formula  symmetry  system  theory  remark  average volume per atom [Å3/atom]  lab value
Sn3Pb3SeSTe4  Pm  superlattice period 1 + 1  r2SCAN meta-GGA  -  32.0  -
Mg$_4$RhNiAuAg  R-3m  2 + 2 superlattice  r2SCAN meta-GGA  -  15.9  -
LaZnSi  I4$_1$md  -  r2SCAN meta-GGA  -  22.5  -
zeta-Nb$_4$C$_3$  -  -  PET-OMAD-S (machine-learned potential)  -  12.3  -
HfVNi2Ge2  Pmm2  1 + 1 superlattice  PET-OMat-S (machine-learned potential)  -  14.4  -
MgZnPN3  Cm  2 + 2 superlattice  HSE06 hybrid DFT  -  10.6  -
PtSe2  Pa-3  -  DFT (PBEsol)  -  19.3  PtSe2 (P-3m1): volume 20.18 Å³/atom (diffraction)
TiMgGa  P63/mmc  -  r2SCAN+D3(BJ)-ATM  -  16.8  -
ordered Zn0.5Cd0.5TiO3  R3  superlattice period 2 + 2  r2SCAN meta-GGA  -  10.9  -
orthorhombic SiS$_2$  Ibam  -  rev-vdW-DF2  doubtful: it relaxed to a cell whose proportions differ from the given one's by over 8%  24.1  volume 24.65 Å³/atom (diffraction)
NbP$_2$  C2/m  -  PET-MAD-S 1.6 (machine-learned potential)  -  16.1  -
ordered Hf$_{0.5}$Zr$_{0.5}$O$_2$  Pm  3 + 3 superlattice  DFT (PBEsol)  -  11.1  -